{"compound": "ScZrIrAg", "space_group": "F-43m", "method": "r2SCAN+SOC", "V/N [Å³/atom]": 18.4}
{"compound": "LaSb2", "space_group": "P2_1/c", "system": "(010)-oriented surface, 14.5 Å film", "method": "GGA-PBEsol", "mean nearest-neighbour (NN) spacing [Å]": 2.978, "slab thickness between the outermost nuclei [Å]": 12.60, "shortest interatomic distance [Å]": 2.791}
{"compound": "Ca2MgCu4", "space_group": "I4/mcm", "system": "(101)-oriented surface, 6.0 Å film", "method": "r²SCAN", "electron work function [eV]": 3.42}
{"compound": "Cs3As2Cl9", "space_group": "P-3m1", "system": "neutral vacant cesium site (Va_Cs) (site 2 of 2), 28-atom cell", "method": "WC", "calculated maximum gap around the Fermi energy [eV]": 2.546, "calculated gap between the highest occupied and lowest unoccupied levels [eV]": 0.000}
{"compound": "La8Ge5Sb", "space_group": "I-4", "method": "r2SCAN+SOC", "mean density of states in a window of roughly ±0.4 eV centred on E_F [states/eV per atom]": 0.605}
{"compound": "Al2SbBi", "space_group": "I-42d", "system": "(110)-oriented surface, 8.8 Å film", "method": "GGA-PBEsol", "electron affinity (EA) [eV]": 4.10}
{"compound": "WNi4", "space_group": "I4/m", "method": "GGA-PBEsol", "formation enthalpy [eV/atom]": -0.13}
{"compound": "CoRuPt2Ni3", "space_group": "Imm2", "method": "r2SCAN+rVV10", "remark": "doubtful: it includes the strain energy of another functional's geometry", "alloy formation enthalpy from the Imm2 parent compounds CoPt3Ni3 and CoRu3Ni3 [meV/atom]": 13.77}
{"compound": "Ba2IrPdIn4", "space_group": "Amm2", "method": "r2SCAN+SOC", "remark": "doubtful: it includes the strain energy of another functional's geometry", "formation enthalpy [eV/atom]": -0.59}
{"compound": "NbS", "space_group": "P-3m1", "method": "WC", "mean density of states in a window of roughly ±0.4 eV centred on E_F [states/eV per atom]": 0.627}
{"compound": "Ba6CaMg", "space_group": "I4/mmm", "method": "MACE-MPA-0 (machine-learned potential)", "B_0 [GPa]": 11}
{"compound": "PdZrSb2", "system": "slab model of the (100) surface, about 8 Å thick (on the ordered crystal's own axes), with Bi for the outermost Sb", "method": "r²SCAN", "remark": "doubtful", "mean density of states in a window of roughly ±0.2 eV centred on E_F [states/eV per atom]": 0.624}
{"compound": "Au2ZnAl2", "space_group": "Pmmn", "system": "(010)-oriented surface, 6.5 Å film", "method": "PET-OMat-S (machine-learned potential)", "surface formation energy [J m-2]": 0.88}
{"compound": "MnP-type PdSi", "space_group": "Pnma", "expt.": "volume 14.65 Å³/atom (diffraction)", "method": "r²SCAN", "V/N [Å³/atom]": 14.8}
{"compound": "GdCuCd", "space_group": "P-62m", "system": "(10-10) surface, 19.2 Å film", "method": "GGA-PBEsol", "magnetization M [μ_B/atom]": 2.45}
{"compound": "Hg2Zn3Cd5S4Se6", "space_group": "Cm", "method": "GGA-PBEsol", "alloy formation enthalpy from the R3m parent compounds HgZn4S2Se3 and HgCd4S2Se3 [meV/atom]": 7.861}
{"compound": "CoPt2Ni", "space_group": "P4/mmm", "system": "(110)-oriented surface, 5.7 Å film", "method": "r²SCAN", "magnetization M [μ_B/atom]": 1.01}
{"compound": "CaZn2Bi2", "space_group": "P-3m1", "method": "GGA-PBEsol", "frequency of the lowest Γ-point optical mode (negative values denote imaginary frequencies) [cm^-1]": 27.35}
{"compound": "GdGa2", "space_group": "P6/mmm", "system": "(11-20) surface, 8.4 Å film", "method": "GGA-PBEsol", "mean density of states in a window of roughly ±0.2 eV centred on E_F [states/eV per atom]": 0.871, "spin polarization around the Fermi energy [%]": -13.38, "largest local spin magnetic moment μ_spin [Bohr magnetons]": 7.080}
{"compound": "Pd3Cu3Au2", "space_group": "Cmmm", "method": "EAM (force field)", "Voigt–Reuss–Hill shear modulus [GPa]": 40.90, "Young's modulus E in the Hill approximation [GPa]": 112.6, "maximum zone-centre phonon frequency ω_max of the modelled cell [cm^-1]": 207.8, "Hill-averaged Poisson ratio": 0.377, "longitudinal wave velocity of the polycrystalline aggregate [km s⁻¹]": 3.975, "polycrystalline shear wave velocity [km s⁻¹]": 1.766}
{"compound": "VNiGe", "space_group": "P2_1/m", "method": "r²SCAN", "formation enthalpy [eV/atom]": -0.29}
{"compound": "AgAsSe", "space_group": "Pnma", "method": "r²SCAN", "formation enthalpy [eV/atom]": -0.09}
{"compound": "Zr3Co2PdAl3", "space_group": "P-62m", "system": "(10-10)-oriented surface, 12.0 Å film", "method": "GGA-PBEsol", "surface formation energy [J m-2]": 2.32}
{"compound": "Sn3GeS4Se4", "system": "neutral sulfur-on-selenium antisite defect (S_Se) (site 3 of 4) in a sheet, 36-atom cell, from the pure elements", "method": "r2SCAN+SOC", "remark": "doubtful: it includes the strain energy of another functional's geometry", "formation energy E_f [eV]": -0.18}
{"compound": "InGaZnO4", "space_group": "R3m", "system": "beryllium replacing indium (Be_In), 1 in 4", "method": "r²SCAN", "remark": "doubtful", "total magnetization of the cell [Bohr magnetons]": 0.767, "largest local spin magnetic moment μ_spin [Bohr magnetons]": 0.185}
{"compound": "MgTi2O4", "space_group": "R3m", "method": "r²SCAN", "mean density of states in a window of roughly ±0.4 eV centred on E_F [states/eV per atom]": 0.409}
{"compound": "IrPt", "space_group": "I41/amd", "system": "(001) surface, 11.6 Å film", "method": "r2SCAN+SOC", "mean density of states in a window of roughly ±0.2 eV centred on E_F [states/eV per atom]": 1.175}
{"compound": "Ru2PdNiGe4", "space_group": "Pm", "method": "HSE", "calculated E_g [eV]": 0.00}
{"compound": "Ni3Al", "space_group": "P63/mmc", "system": "(10-10) surface, 8.7 Å film", "method": "LDA", "mean density of states in a window of roughly ±0.2 eV centred on E_F [states/eV per atom]": 1.153, "spin polarization around the Fermi energy [%]": -15.33, "largest local spin magnetic moment μ_spin [Bohr magnetons]": 0.155}
{"compound": "HfTaB4", "space_group": "P6/mmm", "method": "rMS-RPBEl", "remark": "doubtful: it includes the strain energy of another functional's geometry", "formation enthalpy [eV/atom]": -0.85}
{"compound": "MgZn3S2Te2", "space_group": "P3m1", "system": "Al substituting for Mg (next to 3 S and 1 Te), 1 in 6", "method": "HSE", "calculated gap between the highest occupied and lowest unoccupied levels [eV]": 0.000}
{"compound": "Mg4ZrZn5", "space_group": "P4/mmm", "system": "(110) surface, 9.1 Å film", "method": "r2SCAN+D3(BJ)", "remark": "doubtful: it includes the strain energy of another functional's geometry", "surface formation energy [J m-2]": 1.24}